Calculated properties

crystal & space group & case & functional & remark & result & expt. \\
\hline
K₂Ge₂PSb & P3m1 & - & PET-MAD-S 1.6 (machine-learned potential) & - & bulk modulus 33 GPa & - \\
sodium iron oxide Na₄Fe₃O₆ & C2/m & - & DFT-r2SCAN & - & magnetic moment per atom 0.0 Bohr magnetons per atom & - \\
Pb4S3Se & R-3m & -3% biaxial strain in the (0001) plane, other dimensions held & PBE0 & - & computed Eg^dir 0.917 eV & - \\
niobium chloride NbCl₅ & P2₁/c & - & DFT (LDA) & doubtful: it includes the strain energy of another functional's geometry & heat of formation -1.4 eV/atom & NbCl5 (C2/m): formation enthalpy -797.1 kJ/mol (298 K) \\
calcium titanium niobium oxide Ca₂TiNbO₆ & P4/mmm & - & DFT (LDA) & - & volume 12 A^3/atom & - \\
TiTaRuPt intermetallic & Pmmm & - & DFT-PBEsol & - & VRH Poisson's ratio 0.344; longitudinal acoustic velocity (polycrystalline average) 5.024 km/s; transverse acoustic velocity vT in polycrystalline form 2.449 km/s; θD from elastic constants 330.5 K & - \\
MoSSe & P6̄m2 & +3% biaxial strain parallel to (0001) & HSE06@PBE & - & computed band-gap energy 0.6 eV & MoSSe (Janus 1H monolayer, P3m1): optical gap 1.75 eV (monolayer, 77 K, photoluminescence) \\
Rb4KNaAu2O2 & P4/mmm & -3% biaxial strain in the (001) plane & PBEsol+D3 & - & volume 27 A^3/atom & - \\
barium zirconium lead oxide Ba₂ZrPbO₆ & I4/m & +1.6% biaxial strain parallel to (001) & DFT-r2SCAN & - & E_strained − E_unstrained 6.001 meV atom⁻¹; ⟨σ∥⟩ (tension positive) 4.153 GPa & - \\
GeSi₃C₃Sn & Pmm2 & uniaxial [100] strain of +1.5% & DFT-PBE & - & unit cell dimension a 3.185 Å; unit cell dimension b 7.368 Å; length of lattice vector c 4.746 Å; density 4.646 g cm⁻³; average nearest-neighbour interatomic distance 2.032 Å; distance from silicon to the closest atom in its first coordination shell 1.903 Å & - \\
Pd₂Ni₃ intermetallic & Immm & AFM, alternating (110) planes & DFT-PBE & - & density 10.09 g cm⁻³; average nearest-neighbour interatomic distance 2.502 Å & - \\
L12 Ni₃Ge & - & in the Ni₃Si lattice & DFT (LDA) & - & average band velocity magnitude at EF 1.730 10⁵ m/s; highest spin magnetic moment among all atomic sites 0.000 μB & - \\